DFT results

## Ba₆Zn₂MnHfMo₂O₁₈ (#71)
r2SCAN results
net magnetic moment: 0.00 μB per atom

## Co₂Pt₂N (#139)
r2SCAN results
largest atomic moment: 1.73 μB
magnetisation: 0.77 T
size of the spin polarisation at Fermi level: 34 %
lead of parallel spins over the best other order: 13 meV per magnetic atom

## AcO (#216)
r2SCAN+rVV10 results
calculated least direct gap: 0.99 eV

## NaPaPd₆ (#123), (2 0 1) facet
r2SCAN results
surface energy: 1.31 J/m²

## Ba₄ZrAs₄ (#137)
r2SCAN+rVV10 results
calculated least direct gap: 1.13 eV

## Li₆Ca₃MgP₂N₈ (#1)
r2SCAN results
electronic permittivity by r2SCAN: 4.45

## La₂TiO₅ (#62), (2 1 0) facet
r2SCAN results
ionization potential: 6.09 eV

## RhPtGe₂ (#31)
revTPSS results
formation energy: -0.58 eV per atom

## Ti3Sn (Fm-3m)
r2SCAN results
bulk modulus: 116 GPa

## Sc₃Pt (#194)
r2SCAN results
density: 6.83 g/cm³
energy above competing phases: 140 meV/atom
cohesive energy: 5.09 eV/atom
states at Fermi level: 0.88 per eV per atom

## BeGeN₂ (#33)
r2SCAN results
density: 4.96 g/cm³
cohesive energy: 5.08 eV/atom

## Ni9Rh2O12 (C2/m), (111) surface
r2SCAN+U results
surface energy: 1.80 J/m²

## Nb5Tl2Te2 (P4/mmm)
PBEsol results
shear modulus: 26 GPa
Young's modulus: 69 GPa

## Y4Ir3TaO14 (R-3m)
r2SCAN results
net magnetic moment: 0.00 μB per atom

## Ag₃V₂O₈ (#2)
r2SCAN+U results
remark: the magnetic order is undecided
largest atomic moment: 0.24 μB
magnetisation: 0.06 T
size of the spin polarisation at Fermi level: 89 %
lead of parallel spins over the best other order: 2 meV per magnetic atom

## Ti₇Nb₂N₉ (#166), neutral N monovacancy (VN), nitrogen chemical potential at its upper limit
r2SCAN results
formation energy: 2.89 eV

## AcVO₄ (#62), (2 1 0) facet
r2SCAN+rVV10 results
ionization potential: 7.36 eV

## BiGaO₃ (#54), (0 1 0) facet
r2SCAN results
remark: may be polar
surface energy: 1.99 J/m²

## Nb (Im-3m)
r2SCAN results
volume: 18.0 Å³ per atom
measured: volume 18.56 Å³/atom (diffraction)

## BaAg₂SnS₄ (#23)
HSE06 results
calculated least direct gap: 1.87 eV
calculated band gap with spin-orbit coupling: 1.32 eV
measured: band gap 1.77 eV (powder, UV-Vis-NIR diffuse reflectance)

## NaLi₂In₃Rh₄F₂₄ (#148), face: (0 0 1)
r2SCAN results
surface energy of the lowest termination of (001): 0.40 J/m²

## Pd43Se6 (Cmm2)
r2SCAN+rVV10 results
volume: 16.3 Å³ per atom

## bismuth (Bi) (#164), ISPIN = 1
r2SCAN+D4 results
volume: 36.4 Å³ per atom
measured: Bi (R-3m): volume 34.99 Å³/atom (4 K, diffraction)

## PbCo7F16 (C2)
r2SCAN+U results
bulk modulus: 88 GPa

## SrZn₇Ge₈As₁₆ (#81)
HSE06 results
volume: 23.8 Å³ per atom

## Ba₂UO₅ (#62)
r2SCAN results
net magnetic moment: 0.00 μB per atom

## Hf₅RhGa₂ (#140)
r2SCAN results
volume: 19.4 Å³ per atom

## CsHf₁₂B₁₆Bi₇ (#156)
r2SCAN results
shear modulus: 33 GPa
Young's modulus: 82 GPa

## Zr₃Pb₂C₂ (#166)
r2SCAN+rVV10 results
density: 9.21 g/cm³
energy above competing phases: 79 meV/atom
cohesive energy: 6.37 eV/atom
states at Fermi level: 0.31 per eV per atom

## Ho2Ge2O7 (P41212), (001) surface
r2SCAN results
surface energy: 1.21 J/m²

## Cs₄HgBr₃ (#123)
r2SCAN+rVV10 results
formation energy: -1.57 eV per atom

## CaFe4(AsO4)2(SO4)4 (P1)
r2SCAN+rVV10 results
shear modulus: 36 GPa
Young's modulus: 89 GPa